Y2Ni2Cu3 [C2/m] | r²SCAN+rVV10 | volume: 15.9 Å³ per atom
Sr3Cu2O5 [Immm] | r²SCAN | lattice constant a: 3.485 Å | lattice constant b: 3.925 Å | lattice constant c: 20.39 Å
La4Ge2As [I-42d], Si_Ge, 1-in-8 replacement | HSE | substitution energy: 0.42 eV
ordered Mg0.2Zn0.8Pt [P4/mmm] | SCAN+rVV10 (remark: doubtful: it includes the strain energy of another functional's geometry) | formation energy: -0.71 eV per atom
Cs3Rb2CuSb2(11-20) surface [R-3m], 12.5 Å thin film | GGA-PBEsol | electron affinity: 1.81 eV
SrMg2PtSi [I4mm], Au_Pt, 1-in-5 replacement | LDA (remark: doubtful: it includes the strain energy of another functional's geometry) | substitution energy: 0.41 eV
KTlTeSe4 [Cm], neutral Te vacancy, 28-atom cell, from the pure elements | HSE (remark: doubtful: it includes the strain energy of another functional's geometry) | formation energy: 1.68 eV
β-Nb2C [P-31m], Sr substituting for Nb, 1 in 18 | SevenNet-l3i5 (machine-learned potential) | substitution energy: 3.43 eV
YNiGe2 [Cmcm] | GGA-PBEsol | density of states within about 0.2 eV of the Fermi level: 0.394 states/eV per atom
Co2FeAl [Fm-3m] | HSE | density of states within about 0.4 eV of the Fermi level: 0.420 states/eV per atom | spin polarisation near the Fermi level: -38.32 % | largest spin moment on one atom: 3.164 μB; vs measured: CoFe0.5Al0.5 (Pm-3m): ordered moment = 2.68 μB (film, 10 nm, for Fe, 300 K, XMCD sum rules)
sodium aurate (NaAuO2) [Cmcm], (100)-oriented surface, 5.4 Å thin film | HISS | calculated smallest direct gap: 3.702 eV
Hg2Mg2S3Te [P4mm] | GGA-PBEsol | density of states within about 0.4 eV of the Fermi level: 0.163 states/eV per atom
Mg3Au2Ag2 [R-3m], (0001) surface, 6.7 Å film | HISS | calculated band gap: 0.00 eV
SrCu2O3 [Cmmm], Rb_Sr, 1-in-6 replacement | PBEsol+DMFT | largest lasting moment of a d shell in the paramagnet: 0.631 μB | largest instantaneous moment of a d shell: 0.905 μB
Ca2Ni3CuSi2 [P3m1] | r²SCAN | lattice constant a: 3.981 Å | lattice constant c: 9.896 Å
Y4TeSe2 [R-3m], neutral Y vacancy (6-fold site), 28-atom cell | rev-vdW-DF2 | density of states within about 0.4 eV of the Fermi level: 0.661 states/eV per atom
SrPtCuZn [R3m], Zn_Pt^{0}, 32 atoms per supercell | r²SCAN | density of states within about 0.4 eV of the Fermi level: 0.364 states/eV per atom
Ta2Mo2C3(001) surface [C2/m], 15.6 Å thin film | HSE | density of states within about 0.2 eV of the Fermi level: 0.289 states/eV per atom
LN-type zinc tin trioxide, Zr_Sn, 1-in-8 replacement | GGA-PBEsol | substitution energy: -5.00 eV
FeTaNbS6 [P1] | PET-OMat-S+D3(BJ) (machine-learned potential) | shear modulus (Hill average): 31.36 GPa | Young's modulus (Hill average): 79.72 GPa | highest zone-centre vibration of the computed cell: 405.8 cm⁻¹ | energy of mixing from FeTa2S6 and FeNb2S6 in the Cm structure: -2.212 meV/atom | Poisson's ratio (Hill average): 0.271
CaTi4O8 [R-3m], V_Ti^{0} (site 1 of 2), 26 atoms per supercell | SCAN+rVV10 | density of states within about 0.4 eV of the Fermi level: 0.537 states/eV per atom
LiSr2Fe2N3 [C2/c] | GGA-PBEsol | density of states within about 0.4 eV of the Fermi level: 0.439 states/eV per atom | largest spin moment on one atom: 1.655 μB
CaZnAsCl, Se_Cl in a sheet, 1-in-8 replacement | r²SCAN | substitution energy: 2.55 eV
BaMg2 [P63/mmc], Ca substituting for Ba, 1 in 12 | r²SCAN | density of states within about 0.4 eV of the Fermi level: 0.757 states/eV per atom
Mn3Pt2Ni5 [Pmmm] | HSE | magnetic moment: 1.74 μB per atom
1T-calcium diiodide, 2D slab, 4-layer slab | MACE-MPA-0+D3(BJ) (machine-learned potential) | cleavage energy: 0.19 J/m²
BaSi7P10 [P1], Se_P (site 4 of 10), 10% Se doping | MGGAC | calculated widest gap near the Fermi level: 1.207 eV | calculated gap between filled and empty levels: 0.000 eV
Ti3Sn [I4/mmm], (100) surface, 8.0 Å film | GGA-PBEsol | density of states within about 0.2 eV of the Fermi level: 1.195 states/eV per atom
CuZnF5 [C2/c], O substituting for F (site 1 of 3), 1 in 20 | r²SCAN (remark: not the ground state; doubtful: the cell isn't fully relaxed) | net spin moment of the cell: 9 μB | largest spin moment on one atom: 1.229 μB
RbNbAsO5Cl(100) surface [P4/nmm], 10.0 Å thin film | GGA-PBEsol | surface energy: 0.46 J/m²
germanous oxide (GeO) [Pmn21], 2D slab, 1L | HSE | calculated band gap: 3.82 eV
PtNiZn3(001) surface [C2/c], 8.6 Å thin film | HSE (remark: doubtful: it includes the strain energy of another functional's geometry) | surface energy: 1.27 J/m²